HSE06 run on Lu2BiSbO6 (R3), +1% biaxial strain in the (0001) plane finished: theoretical Eg = 4.07 eV
HSE06 run on Sn2SeS3 (R-3m) finished: theoretical direct band gap = 1.576 eV
HSE06 run on ilmenite NiTiO₃, -1.5% uniaxial strain along [0001] (remark: not the ground state) finished: mean atomic volume = 10.0 A^3/atom; vs expt.: unstrained NiTiO3 (R-3): volume 10.11 Å³/atom (diffraction)
PBEsol run on monoclinic CsRbHfCl₂I₄ (Cm, No. 8) (remark: doubtful) finished: reciprocal of the direction-averaged inverse hole effective mass = 1.216 m₀
MN15 run on hexagonal SrHSI (P6₃mc, No. 186), on the lattice of SrHSBr finished: theoretical Eg = 5.92 eV
PET-MAD-S 1.6 (machine-learned potential) run on tetragonal PoAlGaS₄ (I4̄, No. 82) finished: E_f = -0.78 eV atom⁻¹
r2SCAN run on monoclinic Sn₄PbGeS₂Te₄ (Cm, No. 8) finished: Debye temperature ΘD from the average sound velocity = 177.0 K
Stillinger-Weber (force field) run on Cd2Zn2Se3Te (Pm) (remark: without LO-TO splitting) finished: highest phonon wavenumber at q = 0 (without LO–TO splitting) = 307 1/cm
AM05 run on triclinic barium hafnium selenide BaHfSe₃ (P1̄, No. 2) (remark: doubtful: the gap is so narrow that the bands may be inverted) finished: me* = 0.22 m₀
MACE-MPA-0 (machine-learned potential) run on CuAu3Ag8 (C2/m) finished: E_f = -0.01 eV atom⁻¹
r2SCAN run on trigonal KPtO₆I (P312, No. 149), +1.5% biaxial strain in the (11-20) plane finished: a-axis lattice constant = 5.230 Å, cell parameter along the c axis = 6.109 Å, D_calc = 5.310 g cm⁻³, mean nearest-neighbour (NN) spacing = 2.019 Å, distance from iodine to the closest atom in its first coordination shell = 1.913 Å, longest I–neighbour distance in the first coordination sphere = 1.916 Å
r2SCAN run on cubic Ca-Au-Ga compound Ca₂AuGa (Fm3̄m, No. 225) finished: E_f = -0.62 eV atom⁻¹
rev-vdW-DF2 run on orthorhombic hafnium tantalum nitride Hf₃TaN₄ (Pmm2, No. 25) finished: average DOS within approximately ±0.2 eV of the Fermi level = 0.316 states/eV per atom
PET-OMat-S (machine-learned potential) run on tetragonal Ca-Sc-Rh compound CaSc₂Rh₃ (P4/mmm, No. 123), on the lattice of CaSc2Pt3 finished: wavenumber of the lowest-lying optical phonon at the Brillouin zone centre (negative if imaginary) = 67.77 1/cm
r2SCAN run on triclinic cesium tin selenide CsSnSe₃ (P1̄, No. 2) finished: a-axis lattice constant = 7.158 Å, length of lattice vector b = 7.697 Å, cell parameter along the c axis = 8.084 Å, D_calc = 4.460 g cm⁻³, mean nearest-neighbour (NN) spacing = 2.752 Å; vs expt.: density 4.762 g/cm³ (triclinic, single crystal, X-ray density)
EAM (force field) run on rhombohedral Ti-Ta compound TiTa₄ (R3̄m, No. 166), -2.4% biaxial strain in the (0001) plane (remark: without LO-TO splitting) finished: highest phonon wavenumber at q = 0 (without LO–TO splitting) = 246 1/cm